Simulation summary

Formula, Symmetry, Case, Theory, Result, observed
Pt2GeSi, Pmma, +1% biaxial strain in the (001) plane, r²SCAN, lattice constant a 4.999 angstrom; cell length b 5.005 angstrom; lattice parameter c 4.962 angstrom; ρ 13.13 g cm⁻³; mean nearest-neighbour distance 2.456 angstrom; smallest first-neighbour distance of germanium 2.455 angstrom, -
B2 Ga1 N3, "Cmcm, #63", -, r2SCAN+rVV10, lattice constant a 2.670 angstrom; cell length b 14.53 angstrom; lattice parameter c 6.059 angstrom; ρ 3.769 g cm⁻³; mean nearest-neighbour distance 1.504 angstrom, -
MnO2 (manganese dioxide), "P4_2nm, #102", -2% equibiaxial strain in (001), GGA-PBE, lattice constant a 4.350 angstrom; lattice parameter c 2.916 angstrom; ρ 5.234 g cm⁻³; mean nearest-neighbour distance 1.866 angstrom; smallest first-neighbour distance of manganese 1.866 angstrom; longest Mn bond length in the first coordination shell 1.901 angstrom, "unstrained MnO2 (pyrolusite, P42/mnm): density = 5 g/cm³"
Co1 Pd1 Ru1 Si6, "I4mm, #107", +3.6% equibiaxial strain in (110), GGA-PBE, lattice constant a 3.826 angstrom; lattice parameter c 18.62 angstrom; ρ 5.316 g cm⁻³; mean nearest-neighbour distance 2.405 angstrom; smallest first-neighbour distance of ruthenium 2.462 angstrom; longest Ru bond length in the first coordination shell 2.502 angstrom, -
Cd1 Mg3 O6 Zn2, "P3m1, #156", [11-20] axis strained uniaxially by -1%, GGA-PBE, lattice constant a 3.344 angstrom; lattice parameter c 16.16 angstrom; ρ 4.402 g cm⁻³; mean nearest-neighbour distance 2.009 angstrom; smallest first-neighbour distance of cadmium 2.161 angstrom; longest Cd bond length in the first coordination shell 2.261 angstrom, -
wurtzite-derived beryllium silicon nitride, -, at p = 2.5 GPa, GGA-PBE, lattice constant a 4.983 angstrom; cell length b 5.753 angstrom; lattice parameter c 4.684 angstrom; ρ 3.221 g cm⁻³; mean nearest-neighbour distance 1.749 angstrom; average distance from the Be site to its 4 nearest neighbors 1.770 angstrom, "BeSiN2 (Pna21): a = 4.977, b = 5.747, c = 4.674 Å (diffraction, on the paper's own axes); BeSiN2 (Pna21) at ambient pressure: density = 3.24 g/cm³ (298 K, X-ray)"
ZrTiSi4, F222, +1.6% biaxial strain in the (001) plane, GGA-PBE, lattice constant a 5.047 angstrom; cell length b 8.628 angstrom; lattice parameter c 8.766 angstrom; ρ 4.375 g cm⁻³; mean nearest-neighbour distance 2.612 angstrom; smallest first-neighbour distance of silicon 2.592 angstrom, -
Mo1 N5 W4, "Cm, #8", at p = 4 GPa, r²SCAN, lattice constant a 12.53 angstrom; cell length b 2.849 angstrom; lattice parameter c 5.724 angstrom; ρ 14.77 g cm⁻³; mean nearest-neighbour distance 2.163 angstrom; smallest first-neighbour distance of tungsten 2.136 angstrom, -